hexagonal YHBr2 (#194) was studied in HSE06+D3, where its computed Eg (direct) equals 4.61 eV, its mass per unit volume equals 4.90 g/cm3 and its energy above the convex hull of competing phases equals -60 meV/atom. monoclinic Li2NiF4 (lithium tetrafluoronickelate(II)) (#3) was studied in r²SCAN, where its computed Eg (direct) equals 3.37 eV. Within HSE, orthorhombic AgBaLaTe3 (#63) is found to have a computed Eg (direct) of 1.86 eV. cubic TiRhP (#216) was studied in HSE, where its computed Eg (direct) equals 2.77 eV. Within HSE, orthorhombic AgBI4 (#23) is found to have a computed Eg (direct) of 3.26 eV. Cs3CoFeO5 (Cmc21) was studied in r2SCAN+U, where its computed Eg (direct) equals 1.53 eV. orthorhombic ZnInON (#31) was studied in HSE, where its computed Eg (direct) equals 0.99 eV. Within r2SCAN+U, Mg3Al2O6 (C2/m) is found to have a computed Eg (direct) of 6.01 eV. Li2In2SiS6 (Cc) was studied in r2SCANh, where its computed Eg (direct) equals 3.30 eV, its mass per unit volume equals 3.15 g/cm3 and its energy above the convex hull of competing phases equals -8 meV/atom. In the lab, it shows a band gap of 3.61 eV and a density of 3.203 g/cm³ (monoclinic, calculated from X-ray cell). Within HSE, monoclinic SrTh2I6 (#12) is found to have a computed Eg (direct) of 0.90 eV. Within HSE, tetragonal RbGdF4 (#123) is found to have a computed Eg (direct) of 8.49 eV. triclinic Ag3F13 (#2) was studied in GGA-PBE, where its computed Eg (direct) equals 0.13 eV. TaI2Cl2 (Immm) was studied in HSE, where its computed Eg (direct) equals 2.01 eV. Within HSE, orthorhombic Na(HF)2F·H2O (#20) is found to have a computed Eg (direct) of 8.00 eV. tetragonal BaPdCl4 (#131) was studied in HSE, where its computed Eg (direct) equals 2.87 eV. Within r2SCAN+U, orthorhombic Y2MnCrO7 (#74) is found to have a computed Eg (direct) of 0.62 eV. Within HSE, chalcopyrite magnesium silicon arsenide (#122) is found to have a computed Eg (direct) of 1.80 eV. Measurements on it find a band gap of 1.83 eV. rhombohedral NiMnF6 (#148) was studied in r2SCAN+U, where its computed Eg (direct) equals 3.00 eV. rhombohedral CaHgO2 (#166) was studied in r2SCANh, where its computed Eg (direct) equals 4.09 eV, its computed E_gap with SO coupling equals 3.58 eV, its mass per unit volume equals 6.59 g/cm3 and its energy above the convex hull of competing phases equals -111 meV/atom. Within r2SCAN+U, Ba2Mn2O5 (I4/mmm) is found to have a computed Eg (direct) of 1.30 eV. Within HSE, orthorhombic SrMgSnTe4 (#23) is found to have a computed Eg (direct) of 1.54 eV. Within HSE, trigonal Bi2Ge2Te5 (#156) is found to have a computed Eg (direct) of 0.53 eV. Within r2SCAN+U, orthorhombic KVMoF6 (#46) is found to have a computed Eg (direct) of 1.86 eV. Within r2SCAN+U, trigonal VTcCl6 (#157) is found to have a computed Eg (direct) of 0.96 eV.